Within PBE, Sc3V3Tl2C2 in P-4m2, tetragonal (+0.5% biaxial strain in the (110) plane) is found to have an electronic DOS in a window of about ±0.2 eV centered on the Fermi energy of 0.558 states/eV per atom, a spin polarisation in the vicinity of the Fermi level of -3.59 %, a largest atomic spin magnetic moment of 1.084 μ_B, an energy relative to the unstrained structure of 0.548 meV/atom and an average in-plane stress (σxx + σyy)/2 (tensile > 0) of 1.220 GPa. Within HSE06, Na2YAuI6 in Fm-3m, cubic is found to have a calculated E_gap of 2.22 eV. Within PBE+D3, SiGeN2F2 in Cmmm, orthorhombic (at 4.5 GPa) is found to have a calculated E_gap of 1.20 eV. C3Si5 in Amm2, orthorhombic was studied in PET-OMAD-S (machine-learned potential), where its lowest zone-center optical phonon frequency (negative if imaginary) equals 135.4 cm^-1. NbN in Fm-3m was studied in PBE, where its C44 equals 74.14 GPa. In experiments on it, the C44 is 117 GPa (295 K, neutron scattering). Within PBEsol, SrCaRu2O6 in I-42m (+2% uniaxial strain along [100], other dimensions held) is found to have an electronic DOS in a window of about ±0.2 eV centered on the Fermi energy of 0.825 states/eV per atom. Within PBE, HfMoP2 in Imm2, orthorhombic (-3.6% uniaxial strain along [100]) is found to have a DOS(EF) of 0.172 states/eV per atom, a mean magnitude of the group velocity on the Fermi surface of 3.197 10⁵ m/s, an energy relative to the unstrained structure of 14.94 meV/atom and a σ (uniaxial, tension positive) of -8.234 GPa. B1 barium sulphide (+1% biaxial strain in the (001) plane) was studied in HSE06@PBE, where its calculated E_gap equals 3.04 eV. As measured, unstrained BaS (rock salt, Fm-3m) has a band gap of 3.78 eV (indirect). Hf2TiVSi4 in Pmm2, orthorhombic was studied in r2SCAN, where its heat of formation equals -0.39 eV/atom. LuFe2SiC in Cmcm, orthorhombic was studied in PBE, where its largest atomic spin magnetic moment equals 0.000 μ_B. FeSe (ferrous selenide) in P63/mmc, hexagonal (no spin) was studied in PBE (remark: doubtful: it includes the strain energy of another functional's geometry), where its total energy with respect to the ferromagnetically initialised solution equals 231.7 meV per Fe atom. Within HSE06, CuAlW2O8 in P2 (on the lattice of CuGaW2O8) is found to have a calculated E_gap of 1.56 eV. Within PBE+D3(BJ), ordered Mo0.5W0.5S2 in P-6m2, hexagonal (+1% biaxial strain in the (0001) plane) is found to have a (0001) out-of-plane strain of -0.320 %. Within PBEsol, Sc2TiSiO7 in Cm (-0.5% uniaxial strain along [100]) is found to have a first-shell Si bond distance (max.) of 1.668 Å and a mean lateral strain ε_lat of 0.191 %. Within PBEsol, ScGaAl2O6 in Cm, monoclinic is found to have a mean bond length between the Sc site and its 6 nearest neighbours of 2.094 Å. Ba2ZrSnO6 in P4/mmm, tetragonal (at 3 GPa) was studied in PBE (remark: without LO-TO splitting), where its maximum zone-center phonon frequency (no LO-TO splitting) equals 735 cm^-1. Within LDA, L12 Ni3Ge in Pm-3m is found to have an atomic volume of 10.6 Å³ per atom. Lu2Se3 (lutetium(III) selenide) in R-3c, rhombohedral (on the lattice of Lu2S3) was studied in PBEsol, where its reciprocal of the direction-averaged inverse hole effective mass equals 0.271 m₀. Within PBE+D3(BJ), NaZn2Ge2 in I4/mmm, tetragonal (+1% uniaxial strain along [001]) is found to have an electronic DOS in a window of about ±0.2 eV centered on the Fermi energy of 0.192 states/eV per atom, an energy relative to the unstrained structure of 0.484 meV/atom and a σ (uniaxial, tension positive) of 1.066 GPa. Cs3CeBr6 in Fm-3m, cubic (at 1.5 GPa) was studied in r2SCAN, where its magnetization M equals 0.10 μ_B/atom. Within AM05, ordered HgS0.2Te0.8 in I4/mmm, tetragonal is found to have a calculated E_gap of 0.00 eV. Within r2SCAN, Fe3Pb in Fm-3m, cubic is found to have a magnetization M of 2.00 μ_B/atom. Within r2SCAN, K2AgTaS4 in Fddd, orthorhombic is found to have a reciprocal of the direction-averaged inverse hole effective mass of 1.399 m₀. Within vdW-DF-C09, L10 NiFe in P4/mmm, tetragonal is found to have an electronic DOS in a window of about ±0.2 eV centered on the Fermi energy of 0.636 states/eV per atom, a mean magnitude of the group velocity on the Fermi surface of 4.560 10⁵ m/s, a spin polarisation in the vicinity of the Fermi level of -44.91 % and a largest atomic spin magnetic moment of 2.596 μ_B. Measurements on Fe0.5Ni0.5 (alloy, Fm-3m) find an ordered moment of 2.54 μB (single crystal, for Fe, 300 K, disordered, neutron scattering). Within MACE-MPA-0 (machine-learned potential), ZrNbSi2 in Pmmm, orthorhombic is found to have an atomic volume of 16.9 Å³ per atom. Within PBEsol, Pt2NiAg2Cu7 in Pmmm, orthorhombic (-1.2% biaxial strain in the (001) plane) is found to have an a of 3.570 Å, a b of 3.748 Å, a lattice constant c of 11.39 Å, a ρ of 12.09 g/cm³, an average nearest-neighbor distance of 2.561 Å and a distance from copper to the closest atom in its first coordination shell of 2.536 Å. ZnSnPb2O4 in I4mm, tetragonal was studied in r2SCAN, where its calculated min. direct gap equals 1.452 eV. Co3NiIn2 in Amm2 was studied in PBE (remark: doubtful: it includes the strain energy of another functional's geometry), where its heat of formation equals 0.18 eV/atom. Cd2Ge2S3Te in Pmmm was studied in r2SCAN, where its electronic DOS in a window of about ±0.2 eV centered on the Fermi energy equals 0.099 states/eV per atom. willemite-II silicon nitride (at 3 GPa) was studied in PBEsol, where its calculated E_gap equals 3.97 eV. As measured, Si3N4 (amorphous) at ambient pressure has a band gap of 5.0 eV (approximate value). MgZnSSe in P3m1, trigonal was studied in TASK, where its reciprocal of the direction-averaged inverse hole effective mass equals 0.725 m₀. WMoSe2Te2 in P3m1, trigonal was studied in rev-vdW-DF2, where its atomic volume equals 22.9 Å³ per atom.